C7H10O5 (No. 4), at 2 GPa
functional: r²SCAN+D3(BJ)
lowest ω_opt(Γ) (< 0 if imaginary): 60.98 cm-1

tetragonal SrSnO3 (I4/mcm), at 3 GPa
functional: MACE-MPA-0 (machine-learned potential)
volume per atom: 13.4 Å^3/atom
experimental value: SrSnO3 (Pnma) at ambient pressure: volume 13.13 Å³/atom (diffraction)

ordered TiIn0.5Ga0.5 (No. 123)
functional: vdW-DF2
density of states N(E) averaged over approximately E_F ± 0.2 eV: 0.814 states/eV per atom
avg. Fermi velocity v_F: 3.013 10⁵ m/s
shear modulus (VRH average): 46.80 GPa
VRH Young's modulus: 119.0 GPa
elastic constant C11: 156.2 GPa
elastic constant C12: 47.63 GPa

C11H15AgCl2N2O2 (No. 1)
functional: rVV10
remark: doubtful: the cell isn't fully relaxed
volume per atom: 9.9 Å^3/atom

Ag2 Au1 In6 Pd1 (No. 3)
functional: r2SCAN meta-GGA
enthalpy of formation: -0.13 eV/atom

La1 Mn1 Sb2 (No. 129)
functional: PBEsol+DMFT
maximum PM-phase persistent d-shell moment: 4.627 μ_B
maximum equal-time d-shell moment: 4.673 μ_B

F8 In1 Li2 Ni1 (No. 65), at 3 GPa
functional: DFT (PBEsol)
remark: doubtful
hole eff. mass (directional harmonic avg.): 4.593 m_e

MoMnCrO6 (P312)
functional: HSE06 hybrid DFT
remark: not the ground state
largest single-site spin moment (m_max): 3.501 μ_B

H4 Mg1 Na2 (No. 139)
functional: HSE06 hybrid DFT
volume per atom: 12.3 Å^3/atom

K2NaZnF6 (I4/m)
functional: TM
remark: doubtful
enthalpy of formation: -2.50 eV/atom

As3 In4 S4 Sb1 Si4 (No. 160)
functional: DFT (PBEsol)
enthalpy of formation: -0.03 eV/atom

RhCo2Ni (Pmm2), +0.75% biaxial strain in the (001) plane
functional: DFT (PBEsol)
lattice parameter a: 2.570 angstrom
unit-cell parameter b: 4.092 angstrom
c: 4.360 angstrom
crystal density: 10.12 g/cm3
mean nearest-neighbor separation: 2.483 angstrom
shortest center-to-vertex distance in the Co coordination polyhedron: 2.457 angstrom

CsCl-type CoSi (Pm-3m), -3% biaxial strain in the (001) plane
functional: PBEsol+DMFT
maximum PM-phase persistent d-shell moment: 0.238 μ_B
maximum equal-time d-shell moment: 1.311 μ_B
mass enhancement factor: 1.474

Br6 K2 Si1 (No. 87)
functional: DFT-LDA
remark: doubtful
hole eff. mass (directional harmonic avg.): 1.111 m_e

Ag1 Co2 Ge4 (No. 166)
functional: r2SCAN meta-GGA
elastic constant C33: 227.1 GPa
elastic constant C44: 32.87 GPa
ν (Hill average): 0.334
polycrystalline longitudinal elastic wave velocity v_l: 4.659 km/s
transverse acoustic velocity v_T in polycrystalline form: 2.327 km/s
θ_D^el: 311.0 K

Rb4NaAgLi2Te4 (I-42m)
functional: DFT (PBEsol)
elastic constant C33: 30.12 GPa
elastic constant C44: 8.52 GPa
ν (Hill average): 0.283
polycrystalline longitudinal elastic wave velocity v_l: 2.845 km/s
transverse acoustic velocity v_T in polycrystalline form: 1.566 km/s
θ_D^el: 162.4 K

Br4 I2 Sn3 (No. 164), under biaxial strain of +1% in the (0001) plane
functional: r²SCAN+rVV10
effective mass of electrons: 0.56 m_e

Mo2 Nb1 Te6 (No. 12)
functional: rev-vdW-DF2
volume per atom: 26.0 Å^3/atom

Ag1 Al6 Co2 Cu1 (No. 156), at 6 GPa
functional: r²SCAN-L
volume per atom: 14.0 Å^3/atom

C6 Ta3 Ti2 W1 (No. 164)
functional: MS1
density of states N(E) averaged over approximately E_F ± 0.4 eV: 0.312 states/eV per atom

GaAlNAs (Pmm2)
functional: DFT (PBEsol)
volume per atom: 16.0 Å^3/atom

Ce1 Ni1 (No. 221)
functional: HSEsol+SOC
density of states N(E) averaged over approximately E_F ± 0.2 eV: 1.263 states/eV per atom
avg. Fermi velocity v_F: 3.462 10⁵ m/s
energy per atom referenced to the Cmcm structure: 151.5 meV per atom

1T-titanium disulfide (No. 164), under uniaxial strain of -2% in the [0001] direction
functional: sX-LDA
calculated bandgap: 0.36 eV
experimental value: unstrained TiS2 (CdI2 type, P-3m1): band gap 0.3 eV (single crystal)

La1 O6 Sn2 Ta1 (No. 225)
functional: r2SCAN meta-GGA
hole eff. mass (directional harmonic avg.): 0.472 m_e
median energy of optical transitions: 4.805 eV

ordered CaAl1.5Ga2.5 (No. 38)
functional: HSE12+SOC
remark: doubtful: it includes the strain energy of another functional's geometry
relative energy vs. C222 ordering: 61.11 meV per atom

HfPdNiGa (F-43m), on the lattice of TiPdNiGa
functional: r2SCAN meta-GGA
bulk elastic modulus: 250 GPa

N4 Nb2 V1 Zr1 (No. 10), spin-polarized, FM
functional: TM
remark: doubtful: it includes the strain energy of another functional's geometry
enthalpy of formation: -1.28 eV/atom

F1 P1 S3 (No. 7), under biaxial strain of +1.2% in the (100) plane
functional: HSE06+D3
calculated bandgap: 3.38 eV

C6H4F8N2O6 (No. 2), under uniaxial strain of -1.5% in the [100] direction
functional: HSE06+D3
volume per atom: 10.6 Å^3/atom
experimental value: unstrained C6H4F8N2O6 (P-1): volume 11.69 Å³/atom (293 K, diffraction)

Co1 Ga3 Ti4 (No. 25)
functional: r2SCAN meta-GGA
density of states N(E) averaged over approximately E_F ± 0.2 eV: 0.706 states/eV per atom

Ba2 Br3 I3 Pb1 (No. 190)
functional: HSE06 hybrid DFT
enthalpy of formation: -1.82 eV/atom

Hg4ZnSeTe4 (I-4m2)
functional: PET-OMAD-S (machine-learned potential)
volume per atom: 32.1 Å^3/atom